Formula & Space group & Case & Functional & Calculated band gap [eV] & experiment \\
\hline
orthorhombic PbSi$_2$Ge$_3$ & F222 & - & r2SCAN & 0.0 & - \\
Ag & C2/m & +1.2% biaxial strain in the (001) plane & MS2 & 0.0 & unstrained Ag (phase not stated): band gap 0 eV (a metal, no gap) \\
orthorhombic Ag$_5$PS$_4$Cl$_2$ & Amm2 & +0.8% biaxial strain in the (010) plane & HSE06@PBE & 2.5 & unstrained Ag5PS4Cl2 (Amm2): optical gap 2.71 eV (at room temperature, by diffuse reflectance) \\
PbSiC2 & R3m & - & PBEsol & 0.6 & - \\
tetragonal BaTiO$_3$ & - & - & WC & 1.8 & band gap 3.2 eV (tetragonal, approximate) \\
rhombohedral Mg$_2$AsI & R3m & -3% uniaxial strain along [11-20] & LDA & 0.3 & - \\
cinnabar-type HgTe & - & at 2 GPa & HSE06 & 0.7 & HgTe (phase not stated) at ambient pressure: band gap 0.0 eV (zero-gap material) \\
K2Ca2AsSb & P4mm & - & PBE0@PBE & 2.6 & - \\
Ge2Al2Te5 & P-3m1 & +2.4% biaxial strain in the (0001) plane, other dimensions held & PW91 & 0.0 & - \\
Ca2SeSO6 & Pmn21, No. 31 & +3.6% biaxial strain in the (001) plane & HSE06@PBE & 5.8 & - \\
Li8PbO6 & R-3 & - & PBE0@PBE & 4.8 & - \\
SnGe5N8 & R-3m & - & r2SCAN & 1.8 & - \\